Computed values

r2SCAN predicts that a neutral Au-on-Pd antisite defect (Au_Pd) (next to 2 Au and 10 Pd) in Pd7Au2 (space group P-31m) (27-atom cell) has a DOS within ~0.4 eV of EF of 1.299 states/eV per atom.
HSE06 gives Ru substituting for Ti in geikielite (MgTiO3) (space group R-3) (1 in 14) (remark: doubtful) a computed maximum gap around the Fermi energy of 2.163 eV. When undoped MgTiO3 (R-3) is measured, the band gap is 3.7 eV (298 K).
HSE06 gives a (110)-oriented Mn2FeSn surface (space group F-43m) (4.2 Å film) (remark: doubtful: it includes the strain energy of another functional's geometry) a surface energy per unit area of 0.57 J/m^2.
SevenNet-0 (machine-learned potential) predicts that a (110)-oriented TiRhAs surface (space group F-43m) (8.2 Å film) has a surface energy per unit area of 1.08 J/m^2.
HSE06 predicts that BaSr3Sn2O8 (space group Amm2) has a computed energy gap of 4.49 eV.
HSE06 gives K4Li3AgTi2S8 (space group P1) a computed energy gap of 1.25 eV.
PBEsol gives LiScAuAl (space group F-43m) a frequency of the lowest Γ-point optical mode (negative values denote imaginary frequencies) of 176.4 cm⁻¹, a mean high-frequency relative permittivity of 19.59, a direction-averaged n(0) of 4.426 and a birefringence (ne − no) of 0.000.
PET-OMat-S (machine-learned potential) gives Ag substituting for Ru (Ag_Ru) in CsCl-type RuSi (space group Pm-3m) (1 in 16) an energy of substitution of 3.73 eV.
HSE12s gives K3CrH6 (space group Fm-3m) a magnetic moment of 0.30 μ_B/atom.
LDA gives Ni substituting for Si (Ni_Si) in ScZr4TiSi4 (space group P4/m) (1 in 16) (remark: doubtful: it includes the strain energy of another functional's geometry) an energy of substitution of 1.65 eV.
MACE-MPA-0 (machine-learned potential) predicts that MgSeO3 (space group Pnma) has an average volume per atom of 11.9 Å³/atom.
r2SCAN gives InBi (space group P2/m) an average volume per atom of 29.9 Å³/atom. Measurements on InBi (P4/nmm) find a volume of 29.88 Å³/atom (diffraction).
PBEsol predicts that CsAgBr2 (space group P4/nmm) has a computed lowest direct bandgap of 2.160 eV.
r2SCAN+SOC predicts that Li substituting for Mg (Li_Mg) in MgRhZn (space group I4mm) (1 in 9) (remark: doubtful) has an energy of substitution of 0.37 eV.
LDA gives Ca2MnSbO6 (space group P21/m) (remark: not the ground state) a largest atomic spin magnetic moment of 3.797 μ_B.
r2SCAN+D3(BJ) gives a two-dimensional crystal of SrBiSe2F (space group P4/nmm) (1 layer) a ΔHf of -1.92 eV/atom.